Simulation summary

triclinic C₂H₅N₁₁O₂ [P1̄] by HSE06+D3 → lattice constant a 7.215 Å, lattice constant b 7.227 Å, lattice constant c 8.787 Å, density 1.705 g/cm³, mean distance to the nearest neighbour 1.190 Å, shortest distance from N to its first shell of neighbours 1.030 Å [measured: a = 7.108, b = 7.304, c = 8.78 Å (single crystal, 153 K, single-crystal X-ray diffraction, on the paper's own axes)]
hexagonal Co5 Ta1 [P6̄2m] by SevenNet-l3i5 (machine-learned potential) → volume 11.8 Å³/atom
orthorhombic Be3 Hg1 S3 Se1 [Pmm2] by PET-OMat-S (machine-learned potential) → volume 17.8 Å³/atom
cubic Li [Fm3̄m] by r²SCAN-L → density of states within about 0.2 eV of the Fermi level 0.482 states/eV per atom, mean Fermi velocity 8.054 10⁵ m/s, energy relative to the bcc structure -12.43 meV/atom
tetragonal P1 Si1 Ti1 [P4/nmm], ε_[110] = +1.5%, uniaxial by r2SCAN meta-GGA → density of states within about 0.2 eV of the Fermi level 0.340 states/eV per atom, energy relative to the unstrained cell 3.178 meV/atom, uniaxial stress, positive in tension 4.586 GPa
tetragonal Co2 Ge2 U1 [P4/mmm] by DFT (PBEsol) → spin polarisation near the Fermi level 8.15 %, shear modulus (Hill average) 49.26 GPa, Young's modulus (Hill average) 134.1 GPa, largest spin moment on one atom 1.501 μB, Poisson's ratio (Hill average) 0.361
O1-NiO₂, ε_[11̄00] = -1.6%, uniaxial by HSE06+D3 → volume 10.0 Å³/atom
FePd9Zn2 [P4/mmm] by MS-B86bl (remark: doubtful: it includes the strain energy of another functional's geometry) → formation energy -0.26 eV/atom
CoIrSb2O8 [P-1], +1.5% biaxial strain in the (010) plane by r2SCAN meta-GGA (remark: doubtful: two programs disagree under PBEsol) → shortest distance from O to its first shell of neighbours 1.862 Å
monoclinic Cd2 K2 Sr1 Te4 [C2/m] by r2SCAN meta-GGA → formation energy -1.15 eV/atom
rhombohedral Au3 Sr1 [R3̄m] by DFT (PBEsol) → formation energy -0.49 eV/atom
trigonal C3 Ge2 S3 Si1 Zn3 [P31m], P31m-ordered, unlike-pair fraction 67% by HSE06@PBE → theoretical band gap 2.49 eV
H2V2O5 [C2/m] by OFR2 → density of states within about 0.2 eV of the Fermi level 0.231 states/eV per atom, spin polarisation near the Fermi level 100 %, largest spin moment on one atom 1.032 μB
CuAl2-type FeGe₂, +1.5% strain along [001], no Poisson relaxation by r2SCAN meta-GGA → reflectance at 589 nm 55.21 %, refractive index at 589 nm 3.922, extinction coefficient at 589 nm 3.286, refractive index at 193 nm 1.216, extinction coefficient at 193 nm 2.981
In4GaP5 [I-4] by r²SCAN+SOC → formation energy -0.40 eV/atom
trigonal Co4 Pd1 Pt1 [P3m1] by DFT (PBEsol) → density 12.24 g/cm³, mean distance to the nearest neighbour 2.469 Å, lattice constant a 2.603 Å, lattice constant c 12.41 Å, mean distance from the Pt site to its 12 nearest neighbours 2.673 Å
monoclinic In3 Ni4 Pd3 [P2/m], in the Ni₄Cu₃In₃ lattice by DFT (PBEsol) → bulk modulus 183 GPa
orthorhombic Nb1 Pt2 Ta3 W2 [Pmm2] by PBEsol+DMFT → largest lasting moment of a d shell in the paramagnet 0.092 μB, largest instantaneous moment of a d shell 1.727 μB, mass enhancement of the quasiparticles 1.020
double perovskite Ba2MnMoO6 [Fm-3m] by MS2 (remark: doubtful: the gap is so narrow that the bands may be crossed or inverted) → theoretical band gap 0.02 eV
rhombohedral Cr1 La1 S3 [R3̄] by r²SCAN+rVV10 → magnetic moment 0.00 μB/atom
MoSTe [R-3m] by rev-vdW-DF2 → volume 20.8 Å³/atom
trigonal Al3 Rh2 Ru1 [P3̄m1] by HISS → volume 12.9 Å³/atom
TaW3S7Te [P3m1] by DFT-LDA → density of states within about 0.4 eV of the Fermi level 0.200 states/eV per atom
LaCoIn6 [P4/mmm] by HSE06 hybrid DFT → theoretical band gap 0.00 eV